Simulation summary

Compound; Space group; Case; measured; Functional; Remark; Result
La4NiSb5; P4mm; -; -; r2SCAN+rVV10; -; ΔE_f -1.2 eV atom⁻¹
Cr2NiIn; C2/m; -; -; DFT (r2SCAN); -; magnetic moment 0.0 Bohr magnetons per atom
Ti2TcO6; Imm2; -; -; hybrid DFT (HSE06); -; theoretical VBM–CBM gap 2.2 eV
Li3CaV3O3H9F23; P3; -; -; hybrid DFT (HSE06); -; V/N 16 Å^3/atom
Mn4Ni2Pt2B; P4/mmm; -; -; DFT (r2SCAN); -; E(lowest non-altermagnetic order) − E(lowest altermagnetic order) -52.9 meV per magnetic atom
ZnGa2S4 (101); P-42m; -; -; DFT-PBEsol; may be polar; surface energy per unit area 0.7 J/m^2
MnVF4 (100); Cmmm; -; -; r2SCAN+U; -; valence band maximum below the vacuum level 4.5 eV
TaV2C2; P21/m; -; -; DFT (r2SCAN); -; ΔE_f -0.6 eV atom⁻¹
Fe2SBr2; Cmc21; -; -; r2SCAN+rVV10; -; theoretical minimum direct energy gap 0.39 eV
ErCrCoSi2; P4/nmm; (100) surface; -; DFT (r2SCAN); -; surface energy per unit area 1.8 J/m^2
GaV4S8; F-43m; double counting: fixed, bands: pbesol, kelvin: 600; GaV4S8 (cubic lacunar spinel, F-43m): band gap 0.26 eV (single crystal, 300 K, infrared reflectivity); PBEsol+DMFT at 600 K with a fixed double counting, paramagnetic; -; "DMFT spectral gap in the paramagnetic state 0.0 eV; DFT+DMFT mass enhancement factor 2.10; DMFT electronic specific heat coefficient per formula unit 48.5 mJ/(mol K²); largest screened local moment along one axis from paramagnetic DMFT 0.82 Bohr magnetons; largest instantaneous local magnetic moment along one axis from DMFT 1.97 Bohr magnetons"
LiMgGaAlPbBi; P3m1; -; -; DFT (r2SCAN); -; V/N 27 Å^3/atom
Sc3CoAs2; Pnma; -; -; DFT (r2SCAN); -; "density ρ 5.27 g cm⁻³; energy relative to the most stable decomposition products 69 meV/atom; crystal binding energy relative to isolated atoms 4.85 eV atom⁻¹; electronic density of states at the Fermi level N(E_F) 0.33 per eV per atom"
Tl2Hg3PoTe3; P-1; -; -; r2SCAN+rVV10; -; ΔE_f -0.2 eV atom⁻¹
MnNi2Al3; P-3m1; (11-20) surface; -; DFT (r2SCAN); -; electron work function 4.7 eV
Cd5MnO4(OH)7F2; P3m1; -; -; r2SCAN+rVV10; -; "density ρ 4.03 g cm⁻³; energy relative to the most stable decomposition products 102 meV/atom; crystal binding energy relative to isolated atoms 3.60 eV atom⁻¹"
YZn2MoO6; Pca21; -; -; DFT (r2SCAN); the magnetic order is undecided; "maximum atomic magnetic moment μ_max 0.40 Bohr magnetons; μ_0M_s 0.04 T; unsigned degree of spin polarisation at E_F 69 %; energetic preference for ferromagnetism over the lowest-lying alternative ordering -1 meV per magnetic atom"
Fe2TiO5; Pm; transition: either; -; HSE06 fit to orders; -; Curie-Weiss temperature from HSE06 energy mapping -1183 K
Ti5Mn8; Cm; -; -; DFT (r2SCAN); -; magnetic moment 0.2 Bohr magnetons per atom
Ba3H4; P63/mcm; -; -; DFT (r2SCAN); the magnetic order is undecided; magnetic moment 0.2 Bohr magnetons per atom
Ca5P3 (001); C2/m; -; -; DFT (r2SCAN); -; surface energy per unit area 0.7 J/m^2
Ba3PdSe4; Pmmm; -; -; r2SCAN+rVV10; -; bulk elastic modulus 45 GPa
CdBeO2; P21/c; -; -; DFT (r2SCAN); -; V/N 10 Å^3/atom
Ba5Ir2O10; C2221; -; -; hybrid DFT (HSE06); -; theoretical VBM–CBM gap 1.3 eV
SrCo2NbN3; Cmcm; -; -; DFT (r2SCAN); the magnetic order is undecided; "maximum atomic magnetic moment μ_max 1.86 Bohr magnetons; μ_0M_s 0.00 T; unsigned degree of spin polarisation at E_F 0.00 %; energetic preference for ferromagnetism over the lowest-lying alternative ordering 0.0 meV per magnetic atom"
CoHfS3; P-3m1; -; -; HSE06+D3; -; theoretical VBM–CBM gap 1.4 eV
Mn3Zn; Pmmn; -; -; DFT (r2SCAN); -; magnetic moment 1.0 Bohr magnetons per atom
CaAuGaO4; P21/c; -; -; DFT (r2SCAN); -; ΔE_f -1.8 eV atom⁻¹
GeV2Se5; P21/m; -; -; r2SCAN+rVV10; -; magnetic moment 0.0 Bohr magnetons per atom
ZrMo3B2C2; Amm2; -; -; DFT (r2SCAN); -; bulk elastic modulus 290 GPa
ZnMnO2; P3m1; -; -; r2SCAN+U; -; "shear modulus G 32 GPa; elastic modulus 90 GPa"
FeGe2; I4/mcm; -; -; DFT (r2SCAN); -; magnetic moment 0.0 Bohr magnetons per atom